Calculated properties

HSE06@PBE run on rhombohedral perovskite GaLaO₃, (0001) in-plane biaxial strain of +2.4% finished: theoretical smallest direct gap = 4.399 eV [observed: unstrained GaLaO3 (Pnma): band gap = 4.4 eV]
PBEsol+SOC run on tetragonal hafnium(IV) oxide (remark: without LO-TO splitting) finished: maximum zone-center phonon frequency (no LO-TO splitting) = 664 cm-1 [observed: HfO2 (monoclinic, P21/c): highest zone-centre phonon = 774 cm⁻¹ (highest Raman-active mode, Raman spectroscopy)]
r2SCAN meta-GGA run on HgCd₂S₂Se in P3m1, no. 156 finished: theoretical band gap = 0.43 eV
SevenNet-0 (machine-learned potential) run on BaPbZrRuO₆ in P4mm, no. 99 (remark: without LO-TO splitting) finished: maximum zone-center phonon frequency (no LO-TO splitting) = 640 cm-1
PET-OMat-S (machine-learned potential) run on Ba₂ZrTiO₆ in P4/mmm, no. 123, +2.4% shear deformation between [100] and [001] finished: strain energy = 2.480 meV per atom, shear stress = 2.339 GPa
DFT (PBE) run on Ti2W2AlC3 in P3m1, -1% uniaxial strain along [0001] finished: V/N = 12.0 Å3/atom
DFT (PBEsol) run on RuNiSi₄ in R3̄m, no. 166 finished: ΔEf = -0.41 eV atom⁻¹
HSE06@PBE run on Li2TaNbO6 in R-3, +1.5% uniaxial strain along [1-100] finished: theoretical band gap = 4.70 eV
r2SCAN meta-GGA run on MoNbWC₃ in P3m1, no. 156 finished: average DOS within approximately ±0.2 eV of the Fermi level = 0.409 states/eV per atom
DFT (PBE) run on LuNiFeO₄ in R3m, no. 160 (remark: doubtful) finished: average DOS within approximately ±0.2 eV of the Fermi level = 0.638 states/eV per atom, spin polarization near EF = -78.27 %
DFT (PBE) run on Cd₂ZnTe₃ in I4̄m2, no. 119 finished: incompressibility = 38 GPa
DFT (PBEsol) run on Li₂CoSe₂ in P4̄m2, no. 115 (remark: not the ground state) finished: ΔEf = -0.65 eV atom⁻¹
GFN1-xTB (tight binding) run on Al₂AsP in P4̄m2, no. 115, -1.5% uniaxial deformation along [001] finished: V/N = 21.4 Å3/atom
rev-vdW-DF2 run on Sn₃SSe₅ in P3m1, no. 156 finished: V/N = 25.7 Å3/atom
PBE+D3(BJ) run on TaWSe4 in P-6m2 finished: V/N = 20.4 Å3/atom
DFT (PBEsol) run on Al₆SbAs₅ in P3m1, no. 156 finished: ΔEf = -0.36 eV atom⁻¹